Computed values

HSE06 run on B1 KBr, +1.5% uniaxial strain along [111] finished: calculated VBM–CBM gap = 5.5 eV [observed: unstrained KBr (Fm-3m): band gap 7.4 eV]
PBEsol run on cubic TiSrO3 finished: mean electronic dielectric constant ε_∞ = 6.308, n_avg (long-wavelength limit, mean over directions) = 2.511, extraordinary minus ordinary refractive index = 0.000 [observed: electronic permittivity 6.1 (refractive index squared), refractive index 2.2907 (at 1400 nm); TiSrO3 (phase not stated): size of the birefringence 0.001 (single crystal, 99% 18O-substituted, ferroelectric, approximate low-temperature maximum, zero field, rotating analyzer)]
PBEsol run on ZnTl2F4 in I4/mmm, -1% biaxial strain in the (001) plane finished: onset energy of strong light absorption (abs. coeff. 10/μm) = 3.692 eV, power reflection coefficient at 589 nm = 12.47 %, index of refraction at 589 nm = 2.092, imaginary part of the refractive index at 589 nm = 0.000, index of refraction at 193 nm = 2.003, imaginary part of the refractive index at 193 nm = 1.104
PET-OMat-S (machine-learned potential) run on AlCr2HfC2 in P6_3/mmc finished: lowest zone-center optical phonon frequency (negative if imaginary) = 53.30 cm⁻¹
mBEEF run on MgSbTe2Cl in C2/m finished: average volume per atom = 32 Å³ per atom
PET-OMat-S (machine-learned potential) run on TaMnAu6 in C2/m finished: formation energy = 0.0 eV per atom
SevenNet-0 (machine-learned potential) run on Ni6Zn2N in P4/mmm finished: average volume per atom = 11 Å³ per atom
r²SCAN run on TiWBa2O6 in Fm-3m finished: formation energy = -3.0 eV per atom
r²SCAN run on In5Te6 in C2/m finished: electronic density of states near the Fermi level (within about 0.4 eV) = 0.297 states/eV per atom
HSE06 run on ordered Cd0.2Hg0.8S0.4Se0.6 in Imm2 finished: calculated E_g^dir = 0.318 eV
r²SCAN+rVV10 run on GaMo3Nb3Ge in R3 finished: formation energy = -0.3 eV per atom
r²SCAN run on Al7P2AsSb4 in R3m finished: average electron effective mass = 0.17 m_0